Simulation summary

formula	symmetry	method	result	measured
iron(II) orthogermanate	Fd$\bar{3}$m	optB86b-vdW	lattice constant a 8.392 Å	a = 8.413 Å (single crystal, single-crystal structure determination)
Co$_2$VGa	Fm$\bar{3}$m	rev-vdW-DF2	lattice constant a 5.726 Å	a = 5.782 Å (diffraction)
α-SnSe	Pnma	vdW-DF2	lattice constant a 12.537 Å; lattice constant b 4.323 Å; lattice constant c 4.902 Å	a = 11.501, b = 4.153, c = 4.445 Å (orthorhombic Pnma layered, 295 K, earlier experimental crystal structure, on the paper's own axes)
disodium metasilicate	Cmc2$_1$	LAK	lattice constant a 10.464 Å; lattice constant b 6.036 Å; lattice constant c 4.777 Å	a = 10.43, b = 6.02, c = 4.81 Å (diffraction, on the paper's own axes)